Calculated properties

Compound	Symmetry	System	experimental value	Method	Remark	Result
orthorhombic VCoGe	No. 62	-	-	r²SCAN	-	V/N 13.0 Å³/atom
orthorhombic Zr2Ni3Si4	No. 64	-	-	r²SCAN	-	formation energy per atom -0.80 eV per atom
cubic FeBe2	No. 227	-	FeBe2 (P63/mmc): volume = 8.84 Å³/atom (diffraction)	r²SCAN	-	V/N 8.7 Å³/atom
orthorhombic ScW3B4	No. 38	-	-	GGA-PBEsol	-	calculated energy band gap 0.00 eV
L21 Rh2MnSn	-	(110) facet	-	r²SCAN	-	specific surface energy 1.56 J m⁻²
trigonal CsBiTe2	No. 164	-	-	r²SCAN+rVV10	-	net magnetization 0.00 Bohr magnetons per atom
hexagonal Nd3WO6(BO3)	No. 173	-	-	HSE	4f levels left out	calculated smallest direct gap 4.92 eV
hexagonal NbSi2N4	No. 187	-	-	r²SCAN	-	density 4.15 g/cm3; signed distance to the hull of all other phases (positive above) 115 meV per atom; E_coh 6.13 eV per atom